In experiments on Sm2O2Se (P-3m1), the volume is 18.36 Å³/atom (diffraction). r2SCAN+rVV10 predicts that Sm2O2Se (P-3m1) has a V/N of 18 Å³ per atom.
r2SCAN predicts that monoclinic TiZrC (#12) has a heat of formation of -0.7 eV per atom.
HSE06 predicts that Mg2CdTeO6 (R3) has a net spin moment of 0.0 Bohr magnetons per atom.
When BaSi2 (Pnma) is measured, the bulk modulus is 27.94 GPa (powder, high-pressure X-ray diffraction). r2SCAN predicts that EuGe2-type BaSi2 has a bulk modulus K of 55 GPa.
r2SCAN+rVV10 predicts that the (010) surface of CuHg2AlTe4 (Pmn21) has an electron affinity (semilocal DFT) of 4.39 eV and a semilocal IP of 4.91 eV.
r2SCAN predicts that the (100) surface of rock-salt NiO has a surface energy σ of 1.1 J/m^2.
r2SCAN predicts that M-fergusonite TaDyO4 (remark: 4f moments left out) has a net spin moment of 0.0 Bohr magnetons per atom.
HSE06+D3 gives trigonal Ge3Te2Se (#164) a net spin moment of 0.0 Bohr magnetons per atom.